crystal & symmetry & case & experiment & functional & remark & result \\
\hline
TaTi & P4/nmm, no. 129 & (100)-plane biaxial strain: -3% & - & BEEF-vdW & - & average volume per atom 17.5 A^3/atom \\
TiNiCu2 & P21/m & -0.5% biaxial strain in the (001) plane & - & r2SCAN & - & a-axis lattice constant 5.075 Å; lattice constant b 3.750 Å; c 5.573 Å; calculated density 7.887 g/cm3; mean nearest-neighbour (NN) spacing 2.456 Å; shortest Ni–X distance (X in the first shell) 2.410 Å \\
ε-tantalum mononitride & P$\bar{6}$2m, no. 189 & uniaxial ε_[1$\bar{1}$00] = +3%, ε$_⊥$ = 0 & - & HSE06 & doubtful: the average over energy may be far from the value at the Fermi level itself, and can even change the other way & density of states within about 0.2 eV of the Fermi energy 0.068 states/eV per atom \\
cadmium(II) oxide & Fm$\bar{3}$m, no. 225 & (110)-plane biaxial strain: -1% & unstrained CdO (Fm-3m): volume = 12.95 Å³/atom (diffraction) & r2SCAN & - & average volume per atom 12.9 A^3/atom \\
Zr$_6$MnNi & I4/mmm, no. 139 & - & - & MACE-MPA-0 (machine-learned potential) & - & bulk elastic modulus 102 GPa \\
In$_3$AlP$_3$As & P3m1, no. 156 & (0001)-plane biaxial strain: -1.5% & - & PET-MAD-S 1.6+D3(BJ) (machine-learned potential) & - & average volume per atom 24.1 A^3/atom \\
ZnGa$_2$S$_2$TeSe & P1, no. 1 & - & - & HSE06 & - & optical absorption threshold at 10 per micron 3.362 eV; power reflection coefficient at 589 nm 20.50 %; refractive index at 589 nm 2.655; extinction coefficient at 589 nm 0.000; refractive index at 193 nm 2.591; extinction coefficient at 193 nm 1.918 \\
In$_5$N$_2$P$_2$Sb & R3m, no. 160 & - & - & SevenNet-l3i5+D3(BJ) (machine-learned potential) & - & average volume per atom 22.5 A^3/atom \\
FeRhPdMn & I$\bar{4}$m2, no. 119 & P = 3 GPa & - & PBEsol & - & magnetization M 0.03 Bohr magnetons per atom \\
β-lead(IV) oxide & - & (001)-plane biaxial strain: +1% & unstrained PbO2 (plattnerite, P42/mnm): refractive index = 2.229 (at 589 nm, single value) & HSE06 & - & optical absorption threshold at 10 per micron 2.186 eV; power reflection coefficient at 589 nm 18.05 %; refractive index at 589 nm 2.379; extinction coefficient at 589 nm 0.442; refractive index at 193 nm 1.740; extinction coefficient at 193 nm 0.957 \\
Pd$_2$Ni & I4/mmm, no. 139 & antiferromagnetic order between adjacent (101) planes & - & r2SCAN & - & magnetization M 0.00 Bohr magnetons per atom \\
Mg5TeSe4 & Immm & +2% biaxial strain in the (100) plane, other dimensions held & - & GW (G0W0@r²SCAN) & - & theoretical lowest direct bandgap 1.937 eV \\
Au$_2$CuSn$_4$ & C2/m, no. 12 & (010)-plane biaxial strain: +1.5% & - & r2SCAN & - & average volume per atom 22.9 A^3/atom \\
Ga$_4$N$_2$PAs & Cm, no. 8 & - & - & WC & - & density of states within about 0.2 eV of the Fermi energy 0.104 states/eV per atom \\
MnFe$_8$Ni$_3$ & Pmmm, no. 47 & - & - & PBEsol & - & ΔE$_f$ 0.07 eV/atom \\
Hf$_3$TiFe$_4$ & P4/mmm, no. 123 & - & - & r2SCAN & - & average volume per atom 14.6 A^3/atom \\
Pd$_8$Ni$_3$Pt & P1, no. 1 & +0.8% [100] uniaxial strain & - & HSE06 & - & density of states within about 0.4 eV of the Fermi energy 0.392 states/eV per atom; spin polarization near the Fermi level -35.75 %; largest on-site spin moment 1.470 Bohr magnetons \\
LiCuSO4 & I-4 & - & - & RPA@r²SCAN & doubtful: it includes the strain energy of another functional's geometry & ΔE$_f$ -1.51 eV/atom \\
RbCrVCl$_6$ & P$\bar{3}$1c, no. 163 & - & - & r²SCANh & - & magnetization M 0.67 Bohr magnetons per atom \\
Rb2MnFeC6N6 & Fm-3m & - & - & r2SCAN & - & magnetization M 0.31 Bohr magnetons per atom \\
chromium trichloride & Pm$\bar{3}$m, no. 221 & in the MoCl$_3$ lattice & unstrained CrCl3 (R-3): saturation moment per atom = 0.72 μB (in a saturating field, magnetometry) & LDA & - & magnetization M 0.75 Bohr magnetons per atom \\
manganese aluminum germanide & Pmmn, no. 59 & up-up-down-down spin configuration & MnAlGe (P4/nmm): volume = 15.15 Å³/atom (diffraction) & LDA & - & average volume per atom 14.2 A^3/atom \\
CoNi$_3$ & P$\bar{6}$m2, no. 187 & (0001)-plane biaxial strain: +0.5% & - & LDA & - & average volume per atom 10.1 A^3/atom \\
In$_6$GaAlN$_8$ & P3m1, no. 156 & (0001)-plane biaxial strain: +2.4% & - & rSCAN & - & conduction-band effective mass 0.07 m_0 \\
HfFePd$_6$ & P4/mmm, no. 123 & in the HfTiPd$_6$ lattice & - & HSE03 & doubtful: the average over energy may be far from the value at the Fermi level itself, and can even change the other way & density of states within about 0.4 eV of the Fermi energy 0.289 states/eV per atom \\
Sr$_2$Pd$_2$TeSeO$_{12}$ & C2, no. 5 & - & - & PBEsol & - & average volume per atom 13.5 A^3/atom \\
CaSnC$_2$O$_6$ & R$\bar{3}$, no. 148 & - & - & LDA & doubtful: it includes the strain energy of another functional's geometry & ΔE$_f$ -2.03 eV/atom \\
Mg$_5$CdS$_2$Se$_4$ & P1, no. 1 & - & - & PBEsol & - & average volume per atom 25.2 A^3/atom \\
carbon dioxide-III & Cmce, no. 64 & (010)-plane biaxial strain: +1.5% & unstrained CO2 (Pa-3): volume = 14.82 Å³/atom (150 K, diffraction) & HSE06+D3 & - & average volume per atom 15.5 A^3/atom \\
Sc$_4$ZnC$_2$Pb & P$\bar{6}$m2, no. 187 & - & - & PET-OMAD-S (machine-learned potential) & - & elastic modulus C$_{44}$ 28.83 GPa; Poisson's ratio (Voigt–Reuss–Hill average) 0.275; aggregate compressional wave velocity V$_P$ 4.821 km/s; polycrystalline transverse sound velocity 2.688 km/s; Debye temperature Θ$_D$ from the average sound velocity 343.1 K \\
HfZnGa2 & P4/mmm & - & - & LDA & - & density of states within about 0.2 eV of the Fermi energy 0.256 states/eV per atom; average Fermi velocity 8.949 10⁵ m/s \\
Rh$_4$CuAl$_5$ & P4/mmm, no. 123 & (001)-plane biaxial strain: -1.2% & - & PBEsol & - & elastic strain energy 3.961 meV/atom; ⟨σ$_∥$⟩ (tension positive) -3.994 GPa \\